Within r²SCAN+U, NiPtGeO6 (space group P-31c) is found to have a site moments (Ni) of 1.78 μB, a site moments (Pt) of 0.34 μB and a site moments (O) of 0.27 μB.
Within r²SCAN+rVV10, Ce3 Rb4 Sc1 Se8 (space group R-3m, no. 166) is found to have a site moments (Ce) of 1.01 μB.
Cs3Mg2PuCl9 (space group P-3m1) was studied in r²SCAN+rVV10, where its site moments (Pu) equals 5.41 μB.
Within r²SCAN, Cu1 S2 Se2 V2 (space group F-43m, no. 216) is found to have a site moments (V) of 1.50 μB, a site moments (Se) of -0.10 μB and a site moments (S) of -0.10 μB.
In3 Rh3 Zn1 (space group R-3m, no. 166) was studied in r²SCAN, where its site moments (Rh) equals 0.16 μB.
Within r²SCAN+U, F6 Sn1 W1 (space group C2/c, no. 15) is found to have a site moments (W) of 0.91 μB.
Within r²SCAN+U+rVV10, Cl6 Cs1 Mg1 Mn1 (space group C2, no. 5) is found to have a site moments (Mn) of 3.78 μB.
Ga1 Ru3 Y2 (space group R-3m, no. 166) was studied in r²SCAN, where its site moments (Y) equals -0.15 μB and its site moments (Ru) equals 0.85 μB.
Within r²SCAN+U, LiFeCr4O8 (space group F-43m) is found to have a site moments (Fe) of -3.80 μB. Experiment gives LiFeCr4O8 (tetragonal, conical magnetic state, I-4m2) an ordered moment of 4.2 μB (powder, for Fe, neutron diffraction).
RbCeTiS4 (space group P21/m) was studied in r²SCAN+rVV10, where its site moments (Ce) equals 0.97 μB.
Within r²SCAN, Cs4EuMg3F12 (space group R-3m) is found to have a site moments (Eu) of 6.74 μB.
BaLaIn (space group P4/nmm) was studied in r²SCAN, where its site moments (La) equals 0.13 μB and its site moments (In) equals -0.07 μB.
Within r²SCAN+U, Ca2 Ir1 Mn1 O6 (space group P2_1/c, no. 14) is found to have a site moments (Mn) of 3.35 μB and a site moments (Ir) of -0.75 μB.
B1 Fe2 (space group Fddd, no. 70) was studied in r²SCAN, where its site moments (B) equals -0.16 μB.
Within r²SCAN, Bi2 Ir1 Sc4 (space group I4/mcm, no. 140) is found to have a site moments (Sc) of 0.13 μB and a site moments (Ir) of -0.06 μB.
Within r²SCAN, Ni7 Sc1 (space group P-6m2, no. 187) is found to have a site moments (Sc) of -0.13 μB.
Au1 Pd12 Pt5 (space group C2/m, no. 12) was studied in r²SCAN, where its site moments (Au) equals 0.06 μB.
Ge3 Mn3 O15 Sr4 (space group P6_3/m, no. 176) was studied in r²SCAN+U, where its site moments (Mn) equals 3.20 μB.
Within r²SCAN+U, Na6 Np1 O6 (space group R-3, no. 148) is found to have a site moments (Np) of 1.09 μB and a site moments (O) of -0.05 μB.
Ca1 Cl6 Na1 U1 (space group P-31c, no. 163) was studied in r²SCAN+U, where its site moments (U) equals 2.72 μB.
Sc2FeZn (space group P4/mmm) was studied in r²SCAN, where its site moments (Sc) equals -0.32 μB, its site moments (Fe) equals 2.50 μB and its site moments (Zn) equals -0.04 μB.
Within r²SCAN, Na2SrNpO4 (space group P2/m) is found to have a site moments (Np) of 2.56 μB.
Within r²SCAN+U, Sr3Mn2TcO9 (space group P-3m1) is found to have a site moments (Mn) of 3.20 μB and a site moments (Tc) of -0.79 μB.
Within r²SCAN+U, Rb3CeNb2O8 (space group P-3m1) is found to have a site moments (Ce) of 0.95 μB.
Within r²SCAN+rVV10, Ba6 In1 Pd1 (space group C2/m, no. 12) is found to have a site moments (In) of 0.23 μB.
Within r²SCAN, GdCo12B6 (space group R-3m) is found to have a site moments (Gd) of -7.14 μB and a site moments (B) of -0.06 μB. Experiment gives GdCo12B6 (R-3m) an ordered moment of 6.9 μB (for Gd, 4 K, neutron diffraction).
Within r²SCAN, Mo1 V4 Zr1 (space group F-43m, no. 216) is found to have a site moments (V) of 0.04 μB and a site moments (Mo) of -0.03 μB.
Within r²SCAN, Se4 Ti2 Zn1 (space group Fd-3m, no. 227) is found to have a site moments (Ti) of 0.85 μB and a site moments (Se) of -0.04 μB.
Within r²SCAN+rVV10, BaEuPBr (space group R3m) is found to have a site moments (Eu) of 6.81 μB and a site moments (P) of -0.07 μB.
Within r²SCAN, Ag5 F8 Pd1 (space group I-4, no. 82) is found to have a site moments (Pd) of 0.07 μB.
Fe2 Ga1 Pt1 (space group F-43m, no. 216) was studied in r²SCAN, where its site moments (Pt) equals 0.25 μB and its site moments (Ga) equals -0.05 μB.
HfTi5In7 (space group Imm2) was studied in r²SCAN, where its site moments (Hf) equals -0.20 μB.